Simulation summary

compound & space group & case & experiment & theory & computed band gap [eV] \\
\hline
orthorhombic W2GeSiO8 & Pmmm, no. 47 & sheared by +2.25% between the [001] and [100] axes & - & r²SCAN & 0.00 \\
orthorhombic LaSbAs2I2 & Pmm2, no. 25 & pressurized to 4 GPa & - & LDA & 0.00 \\
tetragonal BaSrHf2O6 & P4/mmm, no. 123 & - & - & PBE0@PBE & 6.16 \\
diamond cubic elemental silicon & - & - & band gap = 1.12 eV (diamond cubic, 300 K, absorptance spectroscopy with Tauc analysis) & HSE & 1.15 \\
rhombohedral Ti3S2 & R32, no. 155 & - & - & GGA-PBE & 0.00 \\
Na6ZnSb2 & C2/m & - & - & LDA & 0.00 \\
tetragonal Cd2ZnSe3 & I-4m2, no. 119 & - & Cd2ZnSe3 (alloy, P63mc): band gap = 1.99 eV (295 K, photoluminescence) & HSE & 1.77 \\
orthorhombic WCrSi4 & Cmmm, no. 65 & -0.8% biaxial strain parallel to (001) & - & BLYP & 0.00 \\